First-principles data

| crystal | space group | case | method | remark | result | experiment |
|---|---|---|---|---|---|---|
| Hf3ZrO | Pm-3m | - | HSE06 | - | N(E) within ~0.2 eV of EF 0.513 states/eV per atom; Voigt–Reuss–Hill shear modulus 85.03 GPa; Hill-averaged Young's modulus 211.8 GPa; elastic modulus C11 214.8 GPa; elastic modulus C12 100.5 GPa; elastic modulus C44 111.0 GPa | - |
| tetragonal YMg2Si2 | #123 | (001) plane strained biaxially by -0.8% | mBEEF | - | N(E) within ~0.2 eV of EF 0.287 states/eV per atom; strain energy 1.557 meV atom⁻¹; mean in-plane stress (negative in compression) -1.463 GPa | - |
| rock-salt boron monophosphide | - | - | rSCAN | - | N(E) within ~0.2 eV of EF 0.353 states/eV per atom; Fermi-surface average of vF 11.67 10⁵ m/s | - |
| trigonal TiNb2SiC4 | #156 | under uniaxial strain of +2.4% in the [11-20] direction | LDA | - | N(E) within ~0.2 eV of EF 0.405 states/eV per atom | - |
| cubic AlIrNb6 | #200 | with the lattice vectors of W6IrAl | HSE12 | - | N(E) within ~0.2 eV of EF 0.580 states/eV per atom | - |
| trigonal Ga3NAs2 | #156 | (10-10) plane strained biaxially by -1.2% | MS-PBEl | - | N(E) within ~0.2 eV of EF 0.085 states/eV per atom; strain energy 2.247 meV atom⁻¹; mean in-plane stress (negative in compression) -1.880 GPa | - |
| cubic GaRhRuZr | #216 | [110]–[001] shear strain: +1.12% | BEEF-vdW | - | N(E) within ~0.2 eV of EF 0.108 states/eV per atom; strain energy 0.519 meV atom⁻¹; shear stress σs 0.967 GPa | - |
| In | I4/mmm | - | BEEF-vdW | - | N(E) within ~0.2 eV of EF 0.412 states/eV per atom; Fermi-surface average of vF 16.01 10⁵ m/s; direction-averaged ωp 10.54 eV; ħω_p,ab 10.51 eV; c-axis Drude plasma frequency 10.62 eV; ⟨ρλ⟩ (orientational average) 7.202 10⁻¹⁶ Ω m² | plasma energy 10.9 eV (unrestricted Drude plus two-Lorentz fit) |
| orthorhombic AlRhTa | #74 | - | PBEsol | - | N(E) within ~0.2 eV of EF 0.981 states/eV per atom; Voigt–Reuss–Hill shear modulus 98.33 GPa; Hill-averaged Young's modulus 256.5 GPa; Poisson's ratio (Hill) 0.304; longitudinal sound speed in the polycrystalline material 5.511 km/s; speed of sound (shear waves, polycrystal) 2.922 km/s | - |
| CaAgYZn | P4mm | - | SOGGA | doubtful | N(E) within ~0.2 eV of EF 0.596 states/eV per atom | - |
| rhombohedral CdAuNiSr | #160 | - | r2SCAN | - | N(E) within ~0.2 eV of EF 0.437 states/eV per atom; Fermi-surface average of vF 5.558 10⁵ m/s | - |
| rhombohedral Ga4SSe3Te2 | #160 | - | r²SCAN+D3(BJ) | - | N(E) within ~0.2 eV of EF 0.244 states/eV per atom | - |